{"compound": "Cl4 I1 K5", "space_group": "R3̄m", "method": "vdW-DF-cx", "elastic Debye temperature [K]": 203.3}
{"compound": "B1 InAs", "method": "PET-MAD-S 1.6 (machine-learned potential)", "elastic Debye temperature [K]": 245.7, "experimental value": "InAs (zincblende, F-43m): Debye temperature = 251 K (calorimetric, low-temperature limit)"}
{"compound": "Bi2 Tl1", "space_group": "P6/mmm", "method": "GGA-PBE", "elastic Debye temperature [K]": 116.0, "experimental value": "Debye temperature = 104 K (hexagonal AlB2-type, ceramic, calorimetric, relaxation calorimetry)"}
{"compound": "Au1 Pt1", "space_group": "P6̄m2", "method": "PET-OMAD-S (machine-learned potential)", "elastic Debye temperature [K]": 202.8}
{"compound": "Al1 Ga1 In2 Sb4", "space_group": "Pmm2", "method": "PET-MAD-S 1.6 (machine-learned potential)", "elastic Debye temperature [K]": 219.4}
{"compound": "Ge7 Si1", "space_group": "Pmn2₁", "method": "GGA-PBEsol", "elastic Debye temperature [K]": 363.0}
{"compound": "Be1 Cd3 S2 Se2", "space_group": "P3m1", "method": "GGA-PBEsol", "elastic Debye temperature [K]": 222.2}
{"compound": "As2 B1 In3 P2", "space_group": "Pmm2", "method": "GGA-PBEsol", "elastic Debye temperature [K]": 269.4}
{"compound": "Ge1 Si1", "space_group": "P3m1", "method": "GFN1-xTB (tight binding)", "elastic Debye temperature [K]": 386.5}
{"compound": "GaBP2", "space_group": "P3m1", "method": "GGA-PBEsol", "elastic Debye temperature [K]": 611.4}
{"compound": "Al1 Co1 Nb1 Ru1", "space_group": "P4mm", "method": "GGA-PBE", "elastic Debye temperature [K]": 420.4}
{"compound": "B2 YAu", "space_group": "Pm-3m", "method": "GGA-PBEsol", "elastic Debye temperature [K]": 208.1}
{"compound": "SnGe3", "space_group": "P-4m2", "method": "GGA-PBEsol", "elastic Debye temperature [K]": 288.0}
{"compound": "Cd1 Mg1 S4 Zn2", "space_group": "P3m1", "method": "GGA-PBE", "elastic Debye temperature [K]": 296.6}
{"compound": "Al2 As3 In1", "space_group": "P3m1", "method": "GGA-PBE", "elastic Debye temperature [K]": 317.4}
{"compound": "Hg1 Mn1 Te2", "space_group": "Cm", "method": "PET-OMat-S+D3(BJ) (machine-learned potential)", "elastic Debye temperature [K]": 134.5}